- HfMnPb2Si2 [C2/m], on the lattice of NbMnPb2Si2: SCAN calculated band gap 0.0 eV
- LaScS3 [P3m1]: PBE volume 24 Å³ per atom
- SnZnAu2S4 [I-42m]: PBEsol volume 22 Å³ per atom
- ZnHgSe2 [P3m1], uniaxial [0001] strain of +2%: PBEsol lattice constant a 4.119 Å, lattice constant c 7.014 Å, density 6.831 g/cm³, mean distance to the nearest neighbour 2.514 Å, shortest distance from Se to its first shell of neighbours 2.458 Å, longest distance from Se to its first shell of neighbours 2.641 Å
- 15R-SiC, ε_biax = +2.4% in the (0001) plane, all other strains zero: Vashishta (force field) energy relative to the unstrained cell 18.32 meV/atom, mean in-plane stress, positive in tension 10.95 GPa
- PtNiSi2 [P4mm], +2% uniaxial strain along [100]: rev-vdW-DF2 density of states within about 0.2 eV of the Fermi level 0.271 states/eV per atom, mean Fermi velocity 5.560 10⁵ m/s, energy relative to the unstrained cell 1.340 meV/atom, uniaxial stress, positive in tension 1.526 GPa
- IrPtGeSi [Pmn21]: MACE-MPA-0 (machine-learned potential) (remark: without LO-TO splitting) highest zone-center phonon 376 cm⁻¹
- NbAlO4 [P-4m2], in the unit cell of ScNbO4: PBEsol calculated smallest direct gap 1.824 eV
- TiZnCO [R3m], under biaxial strain of +0.5% in the (10-10) plane: PBE energy relative to the unstrained cell 0.192 meV/atom, mean in-plane stress, positive in tension 0.492 GPa
- NiCrAs [P-62m], ε_biax = -3.6% in the (0001) plane, all other strains zero: MACE-MPA-0 (machine-learned potential) energy relative to the unstrained cell 34.27 meV/atom, mean in-plane stress, positive in tension -12.25 GPa
- WNb3O8 [Cmmm]: LDA volume 11 Å³ per atom
- InAgTi2 [P4mm]: PBE density of states within about 0.2 eV of the Fermi level 0.983 states/eV per atom, mean Fermi velocity 2.592 10⁵ m/s
- GaTe, sheet: PBEsol+D3 hole mass (harmonic mean over directions) 0.322 m_e
- Bi2O2Se [R-3m]: SevenNet-0 (machine-learned potential) (remark: doubtful: it includes the strain energy of another functional's geometry) formation energy -0.8 eV per atom; vs lab value: Bi2O2Se (I4/mmm): formation enthalpy -438 kJ/mol (give or take 0.035, at 298 K, from decomposition pressures)
- AlGaAsSb [R3m]: PBE (remark: without LO-TO splitting) highest zone-center phonon 310 cm⁻¹
- BiNa3Se3 [P213]: PBE hole mass (harmonic mean over directions) 1.635 m_e
- ScYSi2O7 [C2], in the unit cell of YLuSi2O7: PBEsol calculated smallest direct gap 4.683 eV
- TaVO5 [C2/m], +2% biaxial strain in the (001) plane: PBE volume 17 Å³ per atom; vs lab value: unstrained TaVO5 (Pnma): volume 16.19 Å³/atom (diffraction)
- Ti2PbSrO6 [P4/mmm], in the unit cell of SrCaTi2O6: HSE03 calculated band gap 3.0 eV; vs lab value: Pb0.5Sr0.5TiO3 (alloy): optical gap 3.55 eV (film)
- P2WO8 [Pnnm]: PBE (remark: doubtful) hole mass (harmonic mean over directions) 4.410 m_e
- InAg3 [P-3m1], under biaxial strain of +2.4% in the (0001) plane: r2SCAN volume 19 Å³ per atom; vs lab value: unstrained InAg3 (Pm-3m): volume 17.79 Å³/atom (diffraction)
- scheelite-type ReNaO4, under biaxial strain of +3.6% in the (001) plane: WC energy relative to the unstrained cell 4.878 meV/atom, mean in-plane stress, positive in tension 1.450 GPa
- In2Sc5AlN8 [P3m1], on the lattice of In2Ga5AlN8: PW91 calculated smallest direct gap 1.661 eV
- bct Sn [I4/mmm]: PET-MAD-S 1.6 (machine-learned potential) shear modulus (Hill average) 5.29 GPa, Young's modulus (Hill average) 15.23 GPa, elastic constant C11 55.01 GPa, elastic constant C12 52.35 GPa, elastic constant C13 43.60 GPa, elastic constant C33 39.87 GPa; vs lab value: Sn (tetragonal, I41/amd): shear modulus 18 GPa (298 K), Young's modulus 49.9 GPa